Calculations on BCuS2 (space group P-4m2) with r2SCANh yield a calculated band gap of 1.6 eV. As measured, BCuS2 (I-42d) has a band gap of 3.61 eV (powder, UV-Vis diffuse reflectance).